[r2SCAN+SOC] C12H11Cl3CoN6 in P-1, at 0.5 GPa: magnetization M = 0.09 μB per atom
[r²SCAN] orthorhombic PdNi3 in Imm2, No. 44, antiferromagnetic order between adjacent (100) planes: magnetization M = 0.00 μB per atom; vs observed: Ni0.75Pd0.25 (alloy, Fm-3m): saturation moment per atom = 0.59 μB
[HSE06] MnAu6Ag2 in C2/m, +2.4% biaxial strain in the (100) plane, other dimensions held: magnetization M = 0.52 μB per atom
[PBEsol+U] cubic TmIn3 in Pm-3m, No. 221: magnetization M = 0.32 μB per atom
[vdW-DF-cx] monoclinic Cs2CaMn2Te4 in C2/m, No. 12, (010) plane strained biaxially by +2.4%: magnetization M = 0.00 μB per atom
[HSE03] cubic TiTe2 in Pa-3, No. 205: magnetization M = 0.67 μB per atom
[r²SCAN] cubic CrFe3Se4 in P-43m, No. 215: magnetization M = 1.46 μB per atom
[vdW-DF-cx] VIr in Pm-3m: magnetization M = 0.82 μB per atom
[PBEsol+U] tetragonal LuMn2Sn2 in I4/mmm, No. 139 (remark: not the ground state): magnetization M = 0.00 μB per atom
[PBEsol] cubic CoRu2Sb in Fm-3m, No. 225: magnetization M = 0.67 μB per atom
[r²SCAN] orthorhombic MgV2O4 in Cmcm, No. 63: magnetization M = 0.57 μB per atom
[r2SCAN+SOC] wolframite-type MnMoO4 in P2/c, -2.25% biaxial strain in the (001) plane: magnetization M = 0.83 μB per atom
[PBEsol] tetragonal IrCo2Pd2 in P4/n, No. 85: magnetization M = 0.78 μB per atom
[rVV10] C4H24Cl2N8NiO8Te4 in P-1: magnetization M = 0.03 μB per atom
[PBEsol] Pd2MnGa in Fm-3m, at 5 GPa: magnetization M = 1.02 μB per atom
[GAM] cubic ZrFeCo4 in F-43m, No. 216, (001) plane strained biaxially by -3.6%: magnetization M = 1.37 μB per atom